Simulation summary

- RhAl3 (Pm-3m): WC calculated bandgap energy 0.0 eV
- GaAsP2 (Cm): PBE0@PBE calculated bandgap energy 1.1 eV
- CoNiAl5 (Cm), (010) surface, 7.0 Å film: r²SCAN calculated bandgap energy 0.0 eV
- δ-GaSe (P63mc), sheet, 1 layer: HSE06@PBE calculated bandgap energy 2.8 eV; vs experiment: GaSe (P63mc): band gap = 3.5 eV (film, 1 layer, 77 K, scanning tunnelling spectroscopy)